Calculated properties

## Al4CO4 (space group Cmc2_1)
rSCAN results
remark: doubtful: it includes the strain energy of another functional's geometry
formation energy: -2.6 eV/atom
measured: formation enthalpy = -2303 kJ/mol, or -2.652 eV/atom (powder, 298.15 K, vapour pressure measurements)

## La3Pt2RhSn3 (space group P-62m), (10-10) slab, film thickness 19.7 Å
DFT (PBEsol) results
computed band gap: 0.0 eV

## Cd3Hg4Te7 (space group Cm), Ag_Hg (site 2 of 4), 1 of 8 replaced
hybrid DFT (HSE06) results
remark: doubtful: it includes the strain energy of another functional's geometry
substitution energy: 0.8 eV

## BaHfO6Ti2 (space group Pmn2_1), Y_Ba, 1 of 4 replaced
DFT (r2SCAN) results
substitution energy: -0.5 eV

## RuCo2Ag (space group P3m1), (11-20) surface, 6.6 Å film
DFT (r2SCAN) results
density of states within about 0.2 eV of the Fermi level: 0.855 states/eV per atom
spin polarisation near the Fermi level: -31.64 %
largest spin moment on one atom: 2.141 μB

## MnGaSn (space group I4/mmm), (001) surface, 12.2 Å film
DFT-LDA results
remark: doubtful: it includes the strain energy of another functional's geometry
surface energy: 1.1 J/m2

## F6PdRb2 (space group Fm-3m), (111) slab, film thickness 9.9 Å
DFT (PBEsol) results
electron affinity: 4.6 eV

## RuTi2 (space group I4/mmm)
DFT (r2SCAN) results
lattice constant a: 3.074 Å
lattice constant c: 9.635 Å
density: 7.180 g/cm³
mean distance to the nearest neighbour: 2.643 Å
shortest distance between two atoms: 2.643 Å